Calculated properties

1. Tl2GaAl2N5 (#119): PET-OMAD-S+D3(BJ) (machine-learned potential) C44 82.76 GPa, Poisson's ratio (Voigt–Reuss–Hill average) 0.320, polycrystalline longitudinal sound velocity 5.636 km/s, isotropic aggregate V_S 2.899 km/s, Debye characteristic temperature from elastic data 412.9 K
2. Zr2Pt2PbSi (#160): PET-OMat-S (machine-learned potential) C44 58.05 GPa, Poisson's ratio (Voigt–Reuss–Hill average) 0.303, polycrystalline longitudinal sound velocity 4.483 km/s, isotropic aggregate V_S 2.384 km/s, Debye characteristic temperature from elastic data 287.3 K
3. ordered Sn0.125Si0.875C (#216): DFT-PBEsol C44 210.0 GPa, Poisson's ratio (Voigt–Reuss–Hill average) 0.188, empirical-model Hv 24.63 GPa, polycrystalline longitudinal sound velocity 10.45 km/s, isotropic aggregate V_S 6.479 km/s, Debye characteristic temperature from elastic data 956.7 K
4. GaB2NP2 (#156): PET-OMAD-S (machine-learned potential) C44 98.52 GPa, Poisson's ratio (Voigt–Reuss–Hill average) 0.207, empirical-model Hv 17.58 GPa, polycrystalline longitudinal sound velocity 8.912 km/s, isotropic aggregate V_S 5.414 km/s, Debye characteristic temperature from elastic data 785.5 K
5. RbIBr2 (rubidium dibromoiodide) (#194): DFT-PBEsol C44 -0.20 GPa
6. YCoZnAl2 (#107): MACE-MPA-0 (machine-learned potential) (remark: doubtful: it relaxed to a cell whose proportions differ from the given one's by over 8%) C44 51.16 GPa, Poisson's ratio (Voigt–Reuss–Hill average) 0.330, polycrystalline longitudinal sound velocity 5.083 km/s, isotropic aggregate V_S 2.562 km/s, Debye characteristic temperature from elastic data 329.6 K
7. SrAu3Zn2 (#191): SevenNet-0 (machine-learned potential) C44 19.57 GPa, Poisson's ratio (Voigt–Reuss–Hill average) 0.395, polycrystalline longitudinal sound velocity 3.183 km/s, isotropic aggregate V_S 1.329 km/s, Debye characteristic temperature from elastic data 163.0 K
8. SrYAu2Ga2 (#164): MACE-MPA-0 (machine-learned potential) C44 24.58 GPa, Poisson's ratio (Voigt–Reuss–Hill average) 0.273, polycrystalline longitudinal sound velocity 3.366 km/s, isotropic aggregate V_S 1.881 km/s, Debye characteristic temperature from elastic data 217.7 K
9. chalcopyrite lithium gallium selenide: PET-MAD-S 1.6 (machine-learned potential) C44 27.68 GPa, Poisson's ratio (Voigt–Reuss–Hill average) 0.290, polycrystalline longitudinal sound velocity 3.863 km/s, isotropic aggregate V_S 2.102 km/s, Debye characteristic temperature from elastic data 244.1 K
10. MgNi2Al (#225): DFT (LDA) C44 103.6 GPa, Poisson's ratio (Voigt–Reuss–Hill average) 0.317, polycrystalline longitudinal sound velocity 6.279 km/s, isotropic aggregate V_S 3.248 km/s, Debye characteristic temperature from elastic data 471.2 K
11. Ti2Pt2TlSb (#122): PET-OMat-S (machine-learned potential) C44 57.65 GPa, Poisson's ratio (Voigt–Reuss–Hill average) 0.336, polycrystalline longitudinal sound velocity 4.279 km/s, isotropic aggregate V_S 2.124 km/s, Debye characteristic temperature from elastic data 259.7 K
12. Mg3Cd2ZnSe6 (#156): PET-OMat-S+D3(BJ) (machine-learned potential) C44 13.54 GPa, Poisson's ratio (Voigt–Reuss–Hill average) 0.362, polycrystalline longitudinal sound velocity 4.011 km/s, isotropic aggregate V_S 1.865 km/s, Debye characteristic temperature from elastic data 210.3 K
13. CdB2TiO6 (R-3): SevenNet-0 (machine-learned potential) C44 35.29 GPa, Poisson's ratio (Voigt–Reuss–Hill average) 0.318, polycrystalline longitudinal sound velocity 6.714 km/s, isotropic aggregate V_S 3.466 km/s, Debye characteristic temperature from elastic data 528.2 K
14. Au2CuIn (#139): PET-OMat-S (machine-learned potential) C44 22.40 GPa, Poisson's ratio (Voigt–Reuss–Hill average) 0.443, polycrystalline longitudinal sound velocity 2.984 km/s, isotropic aggregate V_S 0.958 km/s, Debye characteristic temperature from elastic data 125.2 K
15. SnInBiSe (P3m1): PET-OMAD-S+D3(BJ) (machine-learned potential) C44 14.48 GPa, Poisson's ratio (Voigt–Reuss–Hill average) 0.351
16. YHfRuAg (#99): PET-MAD-S 1.6 (machine-learned potential) C44 44.61 GPa, Poisson's ratio (Voigt–Reuss–Hill average) 0.285, polycrystalline longitudinal sound velocity 4.101 km/s, isotropic aggregate V_S 2.248 km/s, Debye characteristic temperature from elastic data 274.5 K
17. Hg4S3Se (I4/mmm): PET-MAD-S 1.6 (machine-learned potential) C44 23.59 GPa, Poisson's ratio (Voigt–Reuss–Hill average) 0.386, polycrystalline longitudinal sound velocity 3.131 km/s, isotropic aggregate V_S 1.351 km/s, Debye characteristic temperature from elastic data 162.4 K
18. TiTaNb (P3m1): PET-OMat-S (machine-learned potential) C44 36.96 GPa, Poisson's ratio (Voigt–Reuss–Hill average) 0.391, polycrystalline longitudinal sound velocity 4.411 km/s, isotropic aggregate V_S 1.863 km/s, Debye characteristic temperature from elastic data 239.8 K [lab value: TiTaNb (alloy, Im-3m): Debye temperature 222 K (calorimetric, T³ term of normal-state heat capacity)]
19. Mn2Fe2Ni (#107): SevenNet-0 (machine-learned potential) C44 157.9 GPa, Poisson's ratio (Voigt–Reuss–Hill average) 0.337, polycrystalline longitudinal sound velocity 7.132 km/s, isotropic aggregate V_S 3.538 km/s, Debye characteristic temperature from elastic data 532.7 K
20. Hg2Be3S3Te2 (#160): MACE-MPA-0 (machine-learned potential) C44 17.56 GPa, Poisson's ratio (Voigt–Reuss–Hill average) 0.346, polycrystalline longitudinal sound velocity 3.514 km/s, isotropic aggregate V_S 1.703 km/s, Debye characteristic temperature from elastic data 203.3 K
21. Hg5SSeTe3 (#160): Stillinger-Weber (force field) C44 14.72 GPa, Poisson's ratio (Voigt–Reuss–Hill average) 0.348, polycrystalline longitudinal sound velocity 2.924 km/s, isotropic aggregate V_S 1.410 km/s, Debye characteristic temperature from elastic data 150.8 K
22. MgScPtZn (#216): optPBE-vdW C44 57.91 GPa, Poisson's ratio (Voigt–Reuss–Hill average) 0.326, polycrystalline longitudinal sound velocity 4.309 km/s, isotropic aggregate V_S 2.188 km/s, Debye characteristic temperature from elastic data 281.6 K
23. HfZrO (#156): MACE-MPA-0 (machine-learned potential) C44 77.65 GPa, Poisson's ratio (Voigt–Reuss–Hill average) 0.323, polycrystalline longitudinal sound velocity 5.213 km/s, isotropic aggregate V_S 2.666 km/s, Debye characteristic temperature from elastic data 354.6 K
24. V4NbC4 (#87): GFN1-xTB (tight binding) C44 79.25 GPa, Poisson's ratio (Voigt–Reuss–Hill average) 0.273, polycrystalline longitudinal sound velocity 6.872 km/s, isotropic aggregate V_S 3.841 km/s, Debye characteristic temperature from elastic data 604.9 K